{"compound": "Ti2Mo2C3", "space_group": "I4/mmm", "method": "vdW-DF-cx", "DOS near EF (about ±0.2 eV) [states/eV per atom]": 0.541}
{"compound": "LuCuOS", "space_group": "R-3m", "method": "MACE-MPA-0 (machine-learned potential)", "lowest Γ-point phonon frequency excluding acoustic modes (imaginary reported as negative) [1/cm]": 82.25}
{"compound": "ZrMoSe3Te", "space_group": "P3m1", "method": "revTPSS", "computed energy band gap [eV]": 0.00}
{"compound": "MgCd4S5", "space_group": "R3m", "method": "PET-MAD-S 1.6 (machine-learned potential)", "atomic volume [Å³/atom]": 24.8}
{"compound": "CdPtH6", "space_group": "R-3", "method": "rSCAN", "computed energy band gap [eV]": 1.17}
{"compound": "Sn2C9Si", "space_group": "P3m1", "method": "PET-MAD-S 1.6 (machine-learned potential)", "remark": "without LO-TO splitting", "top zone-centre optical mode [1/cm]": 1792}
{"compound": "IrAg5", "space_group": "Cmmm", "method": "HSE06 hybrid DFT", "computed energy band gap [eV]": 0.00}
{"compound": "RbCsPtC2", "space_group": "P3m1", "method": "TM", "computed minimum direct energy gap [eV]": 1.151}
{"compound": "In3GaAs4", "space_group": "P-4m2", "system": "ε_biax = +1.5% in the (110) plane, all other strains zero", "method": "HSE06 hybrid DFT", "computed energy band gap [eV]": 0.32, "experimental value": "unstrained In3GaAs4 (alloy, F-43m): band gap = 0.57 eV (13 K, photoluminescence)"}
{"compound": "TiRhGe", "space_group": "P63/mmc", "method": "PET-OMAD-S (machine-learned potential)", "lowest Γ-point phonon frequency excluding acoustic modes (imaginary reported as negative) [1/cm]": 87.54}
{"compound": "Ir5Pt", "space_group": "Cmmm", "method": "SevenNet-0 (machine-learned potential)", "G_Hill [GPa]": 65.02, "Young's modulus E in the Hill approximation [GPa]": 182.2, "VRH Poisson's ratio": 0.401, "polycrystalline longitudinal sound velocity [km/s]": 4.266, "isotropic aggregate VS [km/s]": 1.734, "Debye temperature derived from elastic moduli [K]": 238.1}
{"compound": "MgLaAg2", "space_group": "R-3m", "method": "DFT (PBEsol)", "second-order elastic constant C13 [GPa]": 48.07, "second-order elastic constant C33 [GPa]": 61.97, "second-order elastic constant C44 [GPa]": 26.84, "Drude plasma energy ħω_p averaged over directions [eV]": 4.888, "unscreened plasma energy in the basal plane [eV]": 5.435, "c-axis Drude plasma frequency [eV]": 3.548}
{"compound": "Sc4Bi2AsTe", "space_group": "Cmmm", "method": "DFT (PBEsol)", "cell length a [Å]": 8.216, "lattice constant b [Å]": 11.57, "unit-cell parameter c [Å]": 4.069, "ρ_calc [g cm⁻³]": 6.871, "mean nearest-neighbour distance [Å]": 2.822}
{"compound": "nickel monosilicide", "space_group": "P2_13", "system": "same cell size and shape as NiGe", "method": "DFT (PBEsol)", "remark": "doubtful: the average over energy may be far from the value at the Fermi level itself, and can even change the other way", "DOS near EF (about ±0.2 eV) [states/eV per atom]": 0.402}
{"compound": "sodium iodate", "space_group": "P6_3", "method": "DFT (PBEsol)", "lowest Γ-point phonon frequency excluding acoustic modes (imaginary reported as negative) [1/cm]": 83.89, "Tr(κL)/3 at 300 K [W m⁻¹ K⁻¹]": 1.459, "phonon thermal conductivity perpendicular to the c-axis at 300 K [W m⁻¹ K⁻¹]": 1.488, "lattice thermal conductivity (κxx + κyy + κzz)/3 at 300 K with one isotope per element [W m⁻¹ K⁻¹]": 1.460}
{"compound": "HfW2C2", "space_group": "Immm", "method": "DFT (PBEsol)", "atomic volume [Å³/atom]": 12.6}
{"compound": "Co2PdPt5", "space_group": "I4/mmm", "method": "PBEsol+SOC", "DOS near EF (about ±0.2 eV) [states/eV per atom]": 1.438, "maximum site-projected spin moment [Bohr magnetons]": 1.923, "maximum on-site orbital magnetic moment (absolute value) [Bohr magnetons]": 0.094}
{"compound": "Cd5SSe3Te", "space_group": "Imm2", "method": "PET-OMat-S (machine-learned potential)", "lowest Γ-point phonon frequency excluding acoustic modes (imaginary reported as negative) [1/cm]": 30.16, "Tr(κL)/3 at 300 K [W m⁻¹ K⁻¹]": 4.279, "lattice thermal conductivity (κxx + κyy + κzz)/3 at 300 K with one isotope per element [W m⁻¹ K⁻¹]": 4.328}
{"compound": "L12 Fe3Ga", "space_group": "Pm-3m", "method": "DFT-LDA", "magnetic moment [μB per atom]": 1.74}
{"compound": "Pt4Au", "space_group": "C2/m", "method": "EAM (force field)", "ω_max(Γ) of the simulation cell [1/cm]": 157.0}
{"compound": "Ti4NbVSi4", "space_group": "P4/m", "method": "r2SCAN meta-GGA", "DOS near EF (about ±0.4 eV) [states/eV per atom]": 0.528, "ω_max(Γ) of the simulation cell [1/cm]": 473.9, "mixing energy relative to Ti2NbSi2 and Ti2VSi2 in the P4/mbm structure [meV atom⁻¹]": 7.569}
{"compound": "FeIr2Mg3", "space_group": "P4/mmm", "method": "DFT-LDA", "remark": "not the ground state", "DOS near EF (about ±0.2 eV) [states/eV per atom]": 0.782, "electron spin polarization in an energy window around EF [%]": -65.42, "maximum site-projected spin moment [Bohr magnetons]": 2.416}
{"compound": "Hg2Tl4Cl3F", "space_group": "C222", "method": "r2SCAN meta-GGA", "atomic volume [Å³/atom]": 33.0}
{"compound": "CsAuMgTe2", "space_group": "Cmme", "system": "-1.5% biaxial strain parallel to (010)", "method": "r2SCAN meta-GGA", "E(ε) − E(0) [meV atom⁻¹]": 1.462, "average in-plane normal stress (+ tensile, − compressive) [GPa]": -0.436}
{"compound": "Sr3ZnO4", "space_group": "Cmmm", "method": "MACE-MPA-0 (machine-learned potential)", "formation enthalpy [eV per atom]": -2.38}
{"compound": "platinum(IV) oxide", "space_group": "R-3m", "method": "HSE06+D3", "atomic volume [Å³/atom]": 12.0}
{"compound": "zinc(II) oxide", "space_group": "I4cm", "system": "-3% biaxial strain parallel to (110)", "method": "CHGNet 0.3.0 (machine-learned potential)", "E(ε) − E(0) [meV atom⁻¹]": 13.75, "average in-plane normal stress (+ tensile, − compressive) [GPa]": -5.419}
{"compound": "NaTlSe2", "space_group": "R-3m", "method": "DFT (PBEsol)", "second-order elastic constant C44 [GPa]": 19.38, "VRH Poisson's ratio": 0.301, "polycrystalline longitudinal sound velocity [km/s]": 3.058, "isotropic aggregate VS [km/s]": 1.633, "Debye temperature derived from elastic moduli [K]": 185.7}
{"compound": "TiSi3C4", "space_group": "P3m1", "method": "r2SCAN meta-GGA", "lowest Γ-point phonon frequency excluding acoustic modes (imaginary reported as negative) [1/cm]": 117.7, "Tr(κL)/3 at 300 K [W m⁻¹ K⁻¹]": 142.1, "phonon thermal conductivity perpendicular to the c-axis at 300 K [W m⁻¹ K⁻¹]": 184.4, "c-axis phonon thermal conductivity κph at T = 300 K [W m⁻¹ K⁻¹]": 57.63, "lattice thermal conductivity (κxx + κyy + κzz)/3 at 300 K with one isotope per element [W m⁻¹ K⁻¹]": 161.6}
{"compound": "manganese gallium selenide", "space_group": "I-4", "method": "HSE06 hybrid DFT", "remark": "without LO-TO splitting", "top zone-centre optical mode [1/cm]": 249, "experimental value": "highest zone-centre phonon = 255.3 cm⁻¹ (single crystal, 295 K, polarised Raman)"}
{"compound": "Cs2RbAlCl6", "space_group": "Fm-3m", "method": "r2SCAN meta-GGA", "computed minimum direct energy gap [eV]": 5.455}
{"compound": "cubic rhenium trioxide", "space_group": "Pm-3m", "system": "ε_[111] = +0.5%, uniaxial", "method": "DFT (PBEsol)", "DOS near EF (about ±0.2 eV) [states/eV per atom]": 0.219, "average Fermi velocity [10⁵ m/s]": 8.714, "Drude plasma energy ħω_p averaged over directions [eV]": 5.806, "unscreened plasma energy in the basal plane [eV]": 5.787, "c-axis Drude plasma frequency [eV]": 5.845, "⟨ρλ⟩ (orientational average) [10⁻¹⁶ Ω m²]": 13.03, "experimental value": "ReO3 (Pm-3m): plasma energy = 5.5 eV (by Drude analysis of optical data, on a bulk sample); unstrained ReO3 (Pm-3m): plasma energy = 5.5 eV"}